DFT-LDA run on defect stannite zinc selenogallate finished: theoretical band gap = 0.85 eV; vs experiment: band gap = 2.32 eV (defective stannite, single crystal, 298 K, optical absorption)
r2SCAN meta-GGA run on Co4C2AsCl in #187 finished: theoretical band gap = 0.00 eV
HSE06@PBE run on cesium gold telluride CsAuTe in #51, (001)-plane biaxial strain: -1.2% finished: theoretical band gap = 1.60 eV
HSE06@PBE run on MgCdCa2O4 in P3m1 finished: theoretical band gap = 2.53 eV
DFT (PBE) run on tungsten molybdenum oxide W2MoO9 in #65, (010) biaxial strain, ε∥ = +2%, ε⊥ = 0 finished: theoretical band gap = 0.23 eV
DFT (PBEsol) run on S3Br, sheet finished: theoretical band gap = 0.19 eV
DFT-LDA run on dicesium tin hexaiodide double perovskite, +2% strain along [001], no Poisson relaxation (remark: doubtful: the gap is so narrow that the bands may be crossed or inverted) finished: theoretical band gap = 0.04 eV
GW (G₀W₀@PBE) run on yttrium scandium indium nitride YScInN3 in #156, (0001)-plane biaxial strain: +3% finished: theoretical band gap = 2.07 eV
LDA+SOC run on strontium telluride SrTe2 in #140 finished: theoretical band gap = 0.00 eV
HSE06@PBE run on lead cadmium sulfide PbCdS2 in #156 finished: theoretical band gap = 1.83 eV
r2SCAN meta-GGA run on TiO2(B) in C2/m finished: theoretical band gap = 3.13 eV; vs experiment: band gap = 3.0 eV (TiO2 (B), n-type)
DFT (PBE) run on RuCu in Cmmm finished: theoretical band gap = 0.00 eV